Compound	Symmetry	System	Method	Remark	Result	experiment
GaMn2Cr	Fm-3m, cubic	-	PBEsol+SOC	doubtful: the result may owe much to the strain of another method's geometry	density of states N(E) averaged over approximately EF ± 0.2 eV 0.938 states/eV per atom; maximum spin magnetic moment on a single atom 3.392 μB; maximum absolute local orbital moment 0.019 μB	-
Ag6In	C2/m	-	PET-OMAD-S (machine-learned potential)	-	ΔEf -0.03 eV per atom	-
AlGa3As2Sb2	R3m, rhombohedral	-	DFT (LDA)	doubtful: it includes the strain energy of another functional's geometry	ΔEf -0.19 eV per atom	-
GaMn3C	Pm-3m, cubic	-	HISS	-	average volume per atom 14.6 Å3/atom	volume 11.83 Å³/atom (diffraction)
Cu3AsS4	P-43m, cubic	+1% uniaxial strain along [110]	hybrid DFT (HSE06)	doubtful	calculated minimum direct energy gap 0.844 eV	unstrained Cu3AsS4 (Pmn21): smallest direct gap 1.44 eV (optical and photocurrent spectra)
NaTbO2	I41/amd	-0.5% biaxial strain in the (001) plane	DFT (PBEsol)	-	maximum spin magnetic moment on a single atom 5.817 μB; strain energy Es 0.495 meV atom⁻¹; direction-averaged in-plane stress σip (positive for tension) -1.187 GPa	-
Ag3Ga	Pm-3m, cubic	-	rVV10	without LO-TO splitting	maximum zone-center phonon frequency (no LO-TO splitting) 152 cm⁻¹	-
NbWTa2C4	Cmmm, orthorhombic	-	DFT (r2SCAN)	-	density of states N(E) averaged over approximately EF ± 0.2 eV 0.331 states/eV per atom	-
SnScSbTe4	R3m, rhombohedral	-2% uniaxial strain along [0001]	r2SCAN+rVV10	-	mean transverse strain ε_trans 0.479 %	-
HfSb2	P4/nmm	-	vdW-DF-cx	-	density of states N(E) averaged over approximately EF ± 0.2 eV 0.381 states/eV per atom	-
SrBaS2O8	P-3m1, trigonal	-	DFT (r2SCAN)	-	average volume per atom 17.0 Å3/atom	-
V4N3	I4/mmm	-	PBEsol+DMFT	-	largest persistent d-electron local moment in the paramagnet 0.318 μB; largest instantaneous d-shell magnetic moment 1.800 μB; quasiparticle mass renormalisation 1.407	-
AlGaPbO4	P4/nbm, tetragonal	-	DFT (PBEsol)	-	average volume per atom 14.5 Å3/atom	-
AlAuPdMg2	C2/c, monoclinic	-	DFT (r2SCAN)	-	ΔEf -0.58 eV per atom	-
TlInTe2	I-4m2	on the lattice of CsInTe2	GW (G0W0 from HSE06)	-	calculated minimum direct energy gap 1.359 eV	-
Au2K6SeS3	R3, rhombohedral	-	r2SCAN+D3(BJ)-ATM	-	mean high-frequency relative permittivity 3.379; n∞ (orientational average) 1.838; optical birefringence (extraordinary minus ordinary) 0.329	-